First-principles data

crystal, symmetry, case, theory, formation energy [eV/atom], experimental value
Rb2OSeCl4, Cmcm, -, r2SCAN+rVV10, -1.48, -
FrRbHfF6, R3, -, PBEsol, -3.39, -
PtPb2, "Fm-3m, no. 225", -, r²SCAN, -0.23, -
SrCuSi2O6, P-1, -, r²SCAN, -2.67, -
KCaP, "P-6m2, no. 187", spin-restricted, r²SCAN, -0.70, -
cubic Sr2Si, -, -, r2SCAN+rVV10, -0.46, "Sr2Si (Pnma): formation enthalpy -119.1 kJ/mol (powder, 298 K, Knudsen effusion mass spectrometry and weight loss)"
TlMn3GaO8, "R-3m, no. 166", -, r2SCAN+rVV10, -1.90, -
CsCuCdS2, "I-4m2, no. 119", -, r²SCAN, -0.82, -
La3MoN5, "I4/mcm, no. 140", -, r²SCAN, -1.39, -
IrSn2, "Fm-3m, no. 225", -, PBE, -0.27, -
TlIO3, "R3m, no. 160", -, r²SCAN, -0.56, "formation enthalpy -267.4 kJ/mol (298.15 K, evaluated thermochemical data)"
CeNi2Zn, "R-3m, no. 166", -, r²SCAN, -0.33, -
Cs2PdSbP, "P21/m, no. 11", -, r²SCAN, -0.62, -
ZnMn2N2, "P63/mmc, no. 194", -, r²SCAN, -0.32, -
HgTe, "Pnma, no. 62", -, r2SCAN+rVV10, -0.09, "HgTe (cubic, F-43m): formation enthalpy -32.2 kJ/mol (298 K)"
Be2CdAs2, "P-3m1, no. 164", -, HSE06, -0.12, -
OH2I2Cl, "C2, no. 5", spin-restricted, r2SCAN+D4, -0.57, -
URhSn, "P-62m, no. 189", -, r²SCAN, -0.65, -
Re2RuC, "P-6m2, no. 187", -, r²SCAN, -0.03, -
Li2TiTeO6, R3, -, r²SCAN, -2.17, -
MoSBr, "P-1, no. 2", -, r2SCAN+rVV10, -0.83, -
Al3VO6, "R32, no. 155", -, r2SCAN+U, -3.15, -
ScCrO3, Pnma, -, PBE, -2.72, -
NaCo2Ge2, I4/mmm, -, r²SCAN, -0.06, -